{"compound": "ordered Hg₀.₇₅Zn₀.₂₅Se", "space_group": "I-42m", "method": "Stillinger-Weber (force field)", "cell volume per atom [A^3/atom]": 27}
{"compound": "Ba₃SiO₅", "space_group": "I4/mcm", "measured": "volume 16.62 Å³/atom (diffraction)", "method": "r2SCAN", "cell volume per atom [A^3/atom]": 17}